triclinic Sr2FeOsO6 (space group P-1) by r²SCAN => max. atomic moment 3.79 μ_B, volume magnetization μ0M 0.00 T, magnetic energy difference ΔE = E_other − EFM (lowest-energy other order) -253 meV per magnetic atom
hexagonal Cs3CuO3 (space group P63/m) by r2SCAN+rVV10 => max. atomic moment 0.76 μ_B, volume magnetization μ0M 0.00 T, magnetic energy difference ΔE = E_other − EFM (lowest-energy other order) -1.4 meV per magnetic atom
orthorhombic WNiB (space group Pnma) by r²SCAN => ρ 13.72 g cm⁻³, energy relative to competing phases 14 meV/atom, cohesive energy of the solid 6.64 eV per atom, electronic DOS g(EF) 0.55 per eV per atom
Cs3Bi2Cl9 (space group R-3m) by HSE06 => calculated lowest direct bandgap 4.02 eV; vs observed: Cs3Bi2Cl9 (Pnma): smallest direct gap 4.42 eV (295 K, continuum onset)
monoclinic Be(HCO3)(OH) (space group Cc) by HSE06 => total magnetic moment per atom 0.0 Bohr magnetons per atom
V7B10P2 (space group P-6m2) by PBE => ρ 5.17 g cm⁻³, energy relative to competing phases 0 meV/atom, cohesive energy of the solid 6.43 eV per atom, electronic DOS g(EF) 0.43 per eV per atom
VMoCl6 (space group Fdd2) by r2SCAN+U+rVV10 => calculated lowest direct bandgap 1.33 eV
monoclinic Li2MnCrO4 (space group C2/c) by a study of an altermagnet's splitting in HSE06 (with r2SCAN's k-mesh correction) (remark: from a coarse k-mesh) => average altermagnetic splitting ⟨ΔE⟩ from HSE06 0.080 eV